* Ti4FeNi (Cmmm), (100) surface, 8.4 Å film: PBEsol vacuum work function 4.02 eV
* titanium(IV) telluride (TiTe₂) (P6₃mc), 2D form, 2L: r2SCAN+D3(BJ)-ATM+SOC vacuum work function 4.94 eV; vs measured: TiTe2 (1T-CdI2 type, P-3m1): work function 5.5 eV ((001) face, very-low-energy electron diffraction)
* Ta₄Mo₃ (R3m): SevenNet-0 (machine-learned potential) c44 32.35 GPa, Poisson's ratio (Voigt–Reuss–Hill average) 0.430, longitudinal acoustic velocity (polycrystalline average) 4.395 km/s, transverse sound velocity v_t of the polycrystalline aggregate 1.537 km/s, Debye characteristic temperature from elastic data 201.8 K
* Cd4HgZnTe6 (R3), neutral Te interstitial, 24-atom cell, from the pure elements: HSE06 E_f 1.66 eV